Task: estimate the r²SCAN+DMFT at 600 K with a fixed double counting, paramagnetic result for tetragonal AlFeMn [P4/nmm, tetragonal] (double counting: fixed, kelvin: 600).
Answer: DMFT gap in the paramagnetic phase 0.0 eV, largest long-lived local moment along one axis in paramagnetic DMFT 1.64 μB and largest DMFT instantaneous local moment m_inst along the spin quantisation axis 2.61 μB

Q: What does r²SCAN+rVV10 give for orthorhombic BeHg2Te3 [Cmc21, orthorhombic]?
A: The ECS flatness is 1.14, the Wulff area fraction of the main facet family is 29 %, the mean surface energy of the equilibrium morphology is 0.33 J m-2 and the formation energy at a particle size of 5 nm is -0.166 eV/atom.

Q: What does r²SCAN+rVV10 give for monoclinic NbFeTe3 [P21/m, monoclinic]?
A: The E_exf is 21.1 meV Å⁻².

Q: What does r2SCAN give for orthorhombic AlCdON [Pca21, orthorhombic]?
A: The bulk modulus K is 154 GPa.

Q: What does HSE06 give for rhombohedral iron(II) titanate [R3c, rhombohedral]?
A: The calculated lowest direct bandgap is 2.42 eV, the calculated density is 4.84 g/cm³ and the formation energy ΔEcp relative to the most competing phases is 23 meV/atom.
In the lab, FeTiO3 (R3c) shows a density of 4.9 g/cm³ (wangdaodeite (LiNbO3 type)).

Task: estimate the r2SCAN result for SrPtZn [Cmcm].
Answer: formation energy -0.71 eV/atom

Q: What does r2SCAN give for orthorhombic NiPrGe [Pnma, orthorhombic]?
A: The rms electron velocity at the Fermi level is 2.48 10⁵ m/s, the plasma frequency along the a axis is 2.60 eV, the ħω_p,b is 3.21 eV and the unscreened plasma frequency along c is 2.50 eV.

Q: What does r2SCAN give for a neutral neodymium vacancy (V_Nd) in monoclinic Ir2Nd5 [C2/c, monoclinic] (Nd-rich conditions)?
A: The E_f is 2.17 eV.

Q: What does PBEsol give for hexagonal Zr4AlN3 [P63/mmc, hexagonal]?
A: The calculated density is 6.47 g/cm³, the formation energy ΔEcp relative to the most competing phases is 4 meV/atom and the DOS at EF is 0.23 per eV per atom.

Q: What does HSE06 give for cubic lanthana?
A: The magnetization M is 0.00 Bohr magnetons per atom.

Q: What does r2SCAN give for monoclinic PdCsAs [P21/c, monoclinic]?
A: The surface energy γ of the lowest-energy face in its most stable termination is 0.16 J m-2.

Task: estimate the the study of adsorption in HSE06+D4 (starting from r²SCAN's structures) result for the tetragonal Ta2HfN(110) surface [P4/nmm, tetragonal].
Answer: energy of adsorption of hydrogen from D4-corrected HSE06 -1.356 eV

Q: What does HSE06+D3 give for SrGa2As2O7 [R32]?
A: The formation energy is -1.93 eV/atom.

Q: What does r2SCAN give for YNi3Si2 [C2/m]?
A: The atomic volume is 13.9 Å³ per atom.

Task: estimate the r2SCAN result for Li7O2BrCl2 [I4/mmm].
Answer: calculated bandgap 5.54 eV

Task: estimate the r2SCAN result for the (11-21) surface of ScNiAl [P-62m].
Answer: ΔE_H* (r2SCAN) -0.87 eV, r2SCAN-calculated adsorption energy E_ads for CH3 -0.09 eV and r²SCAN adsorption energy difference ΔE_H − ΔE_CH3 -0.78 eV

Q: What does the study of a defect in HSE06 (in r²SCAN's lattice) give for La on Mg's site in chalcopyrite MgSiAs2 [I-42d]?
A: The deepest defect level from the nearest band edge (HSE06) is 0.12 eV and the HSE06 lanthanum donor ionization energy is 0.12 eV.

Q: What does LDA against the same mixture relaxed again give for AlTa4C3 MAX phase (compare: mixture)?
A: The LDA energy relative to the mixture of competing phases is 1 meV/atom.

Q: What does r2SCAN give for orthorhombic CdNi2Pr2 [Cmmm, orthorhombic]?
A: The atomic volume is 22.4 Å³ per atom.
As measured, CdNi2Pr2 (P4/mbm) has a volume of 21.60 Å³/atom (diffraction).

Task: estimate the NEVPT2 result for tetragonal ordered Mg0.6Hg0.4Se [I-4m2, tetragonal].
Answer: position of the ⁴A_2(⁴F) → ⁴T_1(⁴F) band of Co²⁺ 0.709 eV and E(⁴T_1(P)) of Co²⁺ 2.28 eV

Q: What does r2SCAN give for Rb24Pb7AsF48 [P1]?
A: The shear modulus G is 11 GPa and the elastic modulus is 28 GPa.

Q: What does r2SCAN give for rhombohedral Ti5CN4 [R-3m, rhombohedral]?
A: The shear modulus G is 205 GPa and the elastic modulus is 498 GPa.
Experimentally, Ti5CN4 (alloy, Fm-3m) has a Young's modulus of 451 GPa (298 K, sound velocity).

Q: What does r²SCAN+rVV10 give for trigonal Ag2SrSe2 [P-3m1, trigonal]?
A: The shear modulus G is 19 GPa and the elastic modulus is 50 GPa.

Q: What does r²SCAN+rVV10 give for the tetragonal UCl4F(210) surface [I4/m, tetragonal]?
A: The surface energy per unit area is 0.11 J m-2.

Q: What does r²SCAN+U give for CaMn8O16 [Pc]?
A: The atomic volume is 10.8 Å³ per atom.

Q: What does r2SCAN give for tetragonal Ga5Co4Mn [P4/mmm, tetragonal]?
A: The formation energy is -0.18 eV/atom.

Q: What does r2SCAN give for tetragonal Sn8Fe7Cu16SrSe32 [I-42m, tetragonal]?
A: The calculated density is 5.50 g/cm³, the formation energy ΔEcp relative to the most competing phases is 46 meV/atom, the energy of cohesion is 3.58 eV/atom and the DOS at EF is 0.00 per eV per atom.

Task: estimate the r²SCAN+rVV10 result for the monoclinic Hg3SeS2(021) surface [Cc, monoclinic].
Answer: surface energy per unit area 0.46 J m-2

Q: What does r2SCAN give for the cubic InNi2O4(311) surface [Fd-3m, cubic]?
A: The surface energy per unit area is 1.17 J m-2.

Q: What does r2SCAN give for orthorhombic Al4CaS7 [Pmn21, orthorhombic]?
A: The formation energy is -1.42 eV/atom.

Q: What does HSE06 give for triclinic V7TaLa8O32 [P1, triclinic]?
A: The magnetization M is 0.00 Bohr magnetons per atom.

Task: estimate the LDA result for AuCu3-type In3Sc.
Answer: atomic volume 21.2 Å³ per atom
Experimentally, it has a volume of 22.18 Å³/atom (diffraction).